Calculations on Al2GaInO6 (R3, no. 146) with rSCAN (remark: doubtful) yield a hole effective mass (harmonic mean over directions) of 1.826 mₑ. In the lab, Mg2SiO4 (forsterite, Pnma) at ambient pressure shows a band gap of 7.8 eV. With HSE06@PBE, we obtain for magnesium orthosilicate (I4/mmm, no. 139) (P = 2.5 GPa) a theoretical band-gap energy of 5.4 eV. With HSE06@PBE, we obtain for lanthanum yttrium oxide (P3m1, no. 156) (P = 10 GPa) a theoretical band-gap energy of 5.9 eV. Calculations on In2AlAs3 (I-4m2) (-1.2% biaxial strain in the (110) plane) with PET-OMat-S (machine-learned potential) yield an elastic strain energy of 2.097 meV atom⁻¹ and a mean biaxial stress (tension positive) of -1.001 GPa. Calculations on NbTiN2 (Pmm2, no. 25) (at the lattice parameters of TiWN2) with DFT-r2SCAN yield an electronic density of states near the Fermi level (within about 0.2 eV) of 0.561 states/eV per atom, a mean Fermi velocity ⟨v_F⟩ of 3.036 10⁵ m/s, an arithmetic mean of the Voigt and Reuss shear moduli of 201.2 GPa, an E_Hill of 506.8 GPa, a VRH Poisson's ratio of 0.259 and a longitudinal acoustic velocity (polycrystalline average) of 9.341 km/s. Calculations on SnZnO2 (P4mm, no. 99) with rev-vdW-DF2 yield a theoretical band-gap energy of 1.5 eV. In experiments on TlAgSe2 (P-31m), the volume is 28.01 Å³/atom (diffraction). Calculations on TlAgSe2 (P3m1, no. 156) with DFT-PBEsol yield a volume per atom of 28 Å³ per atom. Calculations on a two-dimensional structure of WSeTe (uniaxially strained by +1% along a shortest lattice vector) with HSE06@PBE yield an EA of 3.1 eV. Calculations on Fe5Ni (P-6m2) with DFT-PBEsol yield an electronic density of states near the Fermi level (within about 0.2 eV) of 1.334 states/eV per atom, a spin polarisation near the Fermi level of 8.03 % and a largest local magnetic moment (spin contribution) of 1.045 Bohr magnetons. With DFT-PBE, we obtain for SnSi3C2Ge2 (Pm) a volume per atom of 16 Å³ per atom. With PET-OMAD-S (machine-learned potential), we obtain for GaSc2Y2N5 (C2/m, no. 12) an arithmetic mean of the Voigt and Reuss shear moduli of 100.6 GPa, an E_Hill of 251.6 GPa, a VRH Poisson's ratio of 0.250, a longitudinal acoustic velocity (polycrystalline average) of 7.370 km/s, a transverse wave speed c_T in a polycrystalline solid of 4.256 km/s and a Debye temperature (elastic) of 611.4 K. Calculations on Sn3PtS5Se3 (Pm, no. 6) with PBE+D3(BJ) yield a volume per atom of 22 Å³ per atom.